Computed values

Calculations on monoclinic ordered Sn0.5Si0.5O2 (P2, No. 3) (-4.5% strain along the [010] axis, no transverse cell relaxation) with rigid-ion Morse (force field) yield a strain energy per atom of 2.860 meV atom⁻¹ and a σ (uniaxial, tension positive) of -1.198 GPa.

With PET-OMAD-S (machine-learned potential), we obtain for cubic TiPd2Ir (Fm-3m, No. 225) (remark: without LO-TO splitting) a highest optical phonon frequency at Γ of 146 cm^-1.

Calculations on trigonal TiSiC2 (P3m1, No. 156) with DFT (PBEsol) yield a ΔHf of -0.1 eV/atom.

Calculations on tetragonal ordered AlP0.5Sb0.5 (P-4m2, No. 115) (-2.4% strain applied along the [100] axis) with PET-OMat-S (machine-learned potential) (remark: without LO-TO splitting) yield a highest optical phonon frequency at Γ of 385 cm^-1.

With PET-OMat-S (machine-learned potential), we obtain for trigonal MnVP2 (P-3m1, No. 164) a shear modulus (VRH average) of 91.35 GPa, a VRH-averaged elastic modulus E of 226.0 GPa, a single-crystal elastic constant C11 of 187.3 GPa, a single-crystal elastic constant C12 of 70.16 GPa, a single-crystal elastic constant C13 of 157.9 GPa and a single-crystal elastic constant C33 of 329.4 GPa.

Calculations on tetragonal LiCu2Zn (P4/mmm, No. 123) with SevenNet-l3i5 (machine-learned potential) yield a single-crystal elastic constant C44 of 45.28 GPa, a νH of 0.343, a longitudinal sound velocity vl (polycrystalline) of 4.418 km/s, a transverse acoustic velocity vT in polycrystalline form of 2.162 km/s and a Debye temperature (elastic) of 309.4 K.

With DFT (PBEsol), we obtain for an ultrathin sheet of germanium a near-Fermi-level density of states (DOS, window half-width ≈ 0.2 eV) of 0.136 states/eV per atom and an in-plane ⟨Y2D⟩ of 55.12 N/m.

With DFT (PBE), we obtain for AlB2-type yttrium diboride (under biaxial strain of -2% in the (0001) plane) a near-Fermi-level density of states (DOS, window half-width ≈ 0.2 eV) of 0.345 states/eV per atom, a Fermi velocity averaged over the Fermi surface of 5.964 10⁵ m/s and a half-trace of the in-plane stress tensor (compression negative) of -7.854 GPa.

Calculations on monoclinic TbPrNi2Zn (C2/m, No. 12) with DFT (PBE) yield a mean atomic volume of 20 Å^3/atom.

With DFT (PBEsol), we obtain for orthorhombic ordered Ga0.25In0.75Sb (Amm2, No. 38) (+1.2% strain applied along the [010] axis) a computed bandgap of 0.0 eV.

With HSE06@PBE, we obtain for Ga3InO6 (Cm) a computed bandgap of 2.9 eV. When In0.5Ga1.5O3 (alloy, monoclinic beta-Ga2O3 type (dominant), C2/m) is measured, the band gap is 4.55 eV (film).

With LDA+U, we obtain for monoclinic zirconium germanate (P2/c, No. 13) a computed bandgap of 3.2 eV.

Calculations on h-boron nitride (P63/mmc, No. 194) (+3% strain along the [11-20] axis, no transverse cell relaxation) with rev-vdW-DF2 yield a min. optical phonon freq. at Γ (imag. as negative) of 36.09 cm^-1.

With DFT (PBEsol), we obtain for orthorhombic B4N3As (Pmm2, No. 25) (under biaxial strain of -0.5% in the (100) plane) a d_max from B to its first coordination shell of 1.669 angstrom and an out-of-plane strain ε⊥ for the (100) orientation of 0.249 %.

With SevenNet-l3i5 (machine-learned potential), we obtain for lacunar spinel Mo4AlS8 (F-43m, No. 216) (at p = 4.5 GPa) a mean atomic volume of 17 Å^3/atom. Experimentally, Mo4AlS8 (F-43m) at ambient pressure has a volume of 17.65 Å³/atom (diffraction).

Calculations on orthorhombic lead monoxide (Cmc21, No. 36) (constrained to the SnO lattice) with rev-vdW-DF2 yield an electron effective mass of 0.28 m_e.

With DFT (PBEsol), we obtain for rock salt lead(II) telluride (Fm-3m, No. 225) a mean atomic volume of 33 Å^3/atom. In the lab, it shows a volume of 33.73 Å³/atom (diffraction).

With AM05, we obtain for hexagonal germanium monotelluride (P63/mmc, No. 194) a N(EF) of 0.164 states/eV per atom and a Fermi velocity averaged over the Fermi surface of 6.133 10⁵ m/s.

Calculations on VSiC2 (P63mc) with DFT (PBEsol) yield an a of 3.099 angstrom, a lattice parameter c of 10.44 angstrom, a calculated density of 3.940 g/cm3 and a mean distance to the closest neighbouring atom of 1.901 angstrom.

With AM05, we obtain for rhombohedral Fe2PBr (R-3m, No. 166) a computed bandgap of 0.0 eV.

Calculations on trigonal GeY2Sb2Te7 (P3m1, No. 156) (under biaxial strain of -3% in the (0001) plane) with GLLB-SC yield a computed lowest direct band-gap energy E_dir of 1.007 eV.

With MACE-MPA-0 (machine-learned potential), we obtain for cubic PrAu2Cd (Fm-3m, No. 225) (under biaxial strain of +1.5% in the (001) plane) (remark: not the ground state) a mean atomic volume of 23 Å^3/atom.

Calculations on MoSSe (P-6m2) with DFT-LDA yield a mean atomic volume of 18 Å^3/atom.

Calculations on monoclinic HfO2 (P21/c) (-2.25% biaxial strain in the (001) plane, other dimensions held) with DFT (r2SCAN) yield a computed lowest direct band-gap energy E_dir of 4.712 eV. Experiment gives unstrained HfO2 (monoclinic, P21/c) a smallest direct gap of 5.61 eV (powder, 300 K, diffuse reflectance).

With PET-OMAD-S+D3(BJ) (machine-learned potential), we obtain for GaBNAs (P-6m2) (+1% uniaxial strain along [11-20]) a strain energy per atom of 1.622 meV atom⁻¹ and a σ (uniaxial, tension positive) of 3.256 GPa.

Calculations on cubic CuNi4FeS8 (F-43m, No. 216) with DFT-LDA yield a computed bandgap of 0.0 eV.

With DFT (PBEsol), we obtain for a sheet of SnWS4 a work function Φ of 5.5 eV.

Calculations on an ultrathin sheet of NbMo2ReS8 (ε_biax = +3% in plane) with GFN1-xTB (tight binding) yield a strain energy per atom of 15.88 meV atom⁻¹ and a mean normal membrane stress (tension positive) of 2.648 N/m.

With DFT (r2SCAN), we obtain for orthorhombic AuScF4 (Cmmm, No. 65) (remark: doubtful: it includes the strain energy of another functional's geometry) a ΔHf of -2.8 eV/atom.

Calculations on hexagonal ThAu2 (P6/mmm, No. 191) (at p = 6 GPa) with DFT (r2SCAN) (remark: without LO-TO splitting) yield a highest optical phonon frequency at Γ of 154 cm^-1.

Calculations on cubic ordered Tm2Cd0.5Hg0.5S4 (F-43m, No. 216) with TPSS yield a magnetic moment per atom of 0.6 μB per atom.

With PBE+D3(BJ), we obtain for trigonal ordered In0.5Ga0.5S0.25Se0.75 (P3m1, No. 156) ((0001) biaxial strain, ε∥ = +4.5%, ε⊥ = 0) a min. optical phonon freq. at Γ (imag. as negative) of 15.03 cm^-1.